DFT results

Q: What does DFT-LDA give for moganite (SiO2) (space group C2/c)?
A: The volume is 11 Å³/atom.
When it is measured, the volume is 12.67 Å³/atom (298 K, diffraction).

Task: estimate the DFT (PBE) result for Zn2MgCdSe4 (space group P-42m, no. 111).
Answer: volume 26 Å³/atom

Q: What does DFT (PBE) give for NaCl-type strontium monotelluride (under uniaxial strain of -2.4% in the [001] direction) (remark: without LO-TO splitting)?
A: The top optical phonon is 133 cm-1.

Q: What does DFT (PBE) give for orthorhombic caesium lead bromide?
A: The hole mass (harmonic mean over directions) is 1.587 m_e.
When CsPbBr3 (Pnma) is measured, the hole mass is 0.26 m_e (angle-resolved photoelectron spectroscopy).

Task: estimate the rigid-ion Morse (force field) result for SnSiO4 (space group Imm2).
Answer: shear modulus (Hill average) 16.56 GPa and Young's modulus (Hill average) 46.62 GPa

Task: estimate the MACE-MPA-0 (machine-learned potential) result for NiCu3 (space group Pmmm) (-1.2% biaxial strain in the (001) plane).
Answer: volume 12 Å³/atom

Q: What does DFT (r2SCAN) give for Mo7TaN8 (space group P3m1, no. 156)?
A: The density of states within about 0.4 eV of the Fermi level is 0.408 states/eV per atom.

Q: What does PET-OMat-S (machine-learned potential) give for Pd2AgCu (space group Fm-3m)?
A: The shear modulus (Hill average) is 25.17 GPa, the Young's modulus (Hill average) is 71.02 GPa, the elastic constant C11 is 137.2 GPa, the elastic constant C12 is 129.7 GPa, the elastic constant C44 is 67.01 GPa and the Poisson's ratio (Hill average) is 0.410.

Task: estimate the AM05 result for Al6Ni3Rh2Co (space group Pmm2, no. 25).
Answer: volume 12 Å³/atom

Task: estimate the DFT (PBEsol) result for RhCo (space group P-6m2) (remark: without LO-TO splitting).
Answer: top optical phonon 281 cm-1

Task: estimate the r2SCANh result for Zn3Cd2S3Se2 (space group R3m, no. 160) (under uniaxial strain of +1.5% in the [0001] direction).
Answer: computed band gap 2.2 eV

Task: estimate the PET-OMat-S (machine-learned potential) result for Sb4S3Te3 (space group Immm).
Answer: volume 28 Å³/atom